Calculated properties

MACE-MPA-0 (machine-learned potential) run on La4Rh3 in I-43d, +1% biaxial strain in the (110) plane finished: strain energy per atom = 1.189 meV per atom, average of the two in-plane principal stresses (tension taken as positive) = 0.728 GPa
DFT-PBEsol run on In2GaSb3 in P3m1 finished: enthalpy of formation = -0.1 eV atom⁻¹
DFT-PBE run on lead metasilicate (PbSiO3) in Pm-3m, -1.6% equibiaxial strain in (111) finished: a = 3.713 Å, density ρ = 9.189 g/cc, mean nearest-neighbor separation = 2.007 Å, shortest Pb–X distance (X in the first shell) = 2.607 Å, maximum distance from Pb to its first-shell neighbors = 2.644 Å, strain component in the direction normal to (111) = 0.488 %; vs experiment: unstrained PbSiO3 (phase not stated): density 6.49 g/cm³ (298 K)
DFT-PBE run on WMoN2 in Pmm2, +1% equibiaxial strain in (001) (remark: without LO-TO splitting) finished: highest phonon wavenumber at q = 0 (without LO–TO splitting) = 564 cm-1
MACE-MPA-0 (machine-learned potential) run on TaNbN2 in P-6, -0.5% equibiaxial strain in (0001) finished: strain energy per atom = 0.973 meV per atom, average of the two in-plane principal stresses (tension taken as positive) = -2.762 GPa
PET-OMat-S+D3(BJ) (machine-learned potential) run on trigonal antimony triiodide, -0.5% equibiaxial strain in (0001) finished: V/N = 40 Å^3/atom; vs experiment: unstrained SbI3 (R-3): volume 42.20 Å³/atom (diffraction)
PET-MAD-S 1.6 (machine-learned potential) run on Ti4TaW3C4 in Cm, +1% equibiaxial strain in (001) finished: strain energy per atom = 3.087 meV per atom, average of the two in-plane principal stresses (tension taken as positive) = 3.946 GPa
DFT-HSE06 run on ScTaO4 in I-4m2, +1.5% uniaxial strain along [100] finished: calculated E_g (direct) = 4.428 eV